Computed values

franklinite (ZnFe$_{2}$O$_{4}$), (110)-oriented surface by r2SCAN+U → surface energy σ 1.6 J m-2
Al2Ge2O7 (C2/c) by HSE06 → high-frequency dielectric constant 2.86, frequency of the lowest Γ-point optical mode 106 cm^-1, frequency of the highest optical mode at the Γ point (LO–TO splitting included) 1047 cm^-1
TlBaVO$_{4}$ (#62) by r2SCAN → density 6.21 g cm⁻³, energy relative to the most stable decomposition products -6 meV/atom, cohesive energy 5.47 eV/atom
BaO2 (Pa-3), (210) surface by r2SCAN (remark: perhaps lowered by a distortion) → surface energy σ 0.3 J m-2
CaHf3N4 (Cmmm) by r2SCAN → cell volume per atom 12 Å³/atom
Ba$_{2}$YInSe$_{5}$ (#36) by HSE06 → theoretical bandgap 2.1 eV [observed: band gap = 2.31 eV (powder, diffuse reflectance)]
kesterite Cu2ZnGeS4 (I-4) by HSE06 → static dielectric constant 9
Y$_{3}$Ni$_{6}$Al$_{2}$(100) surface (#229), no spin by r2SCAN → surface energy σ 1.7 J m-2
CaHfNi$_{2}$ (#225) by r2SCAN, with independent particles → film extinction coefficient at 365 nm 2.33, n (film, λ = 365 nm) 2.32
LaRu$_{2}$Ge$_{2}$ (#139) by r2SCAN+rVV10 → theoretical bandgap 0.0 eV
Ba$_{3}$GaN$_{3}$(10$\bar{1}$1) surface (#176) by r2SCAN → surface energy σ 0.5 J m-2
LaPtSi$_{2}$(001) surface (#63) by r2SCAN → surface energy σ 1.2 J m-2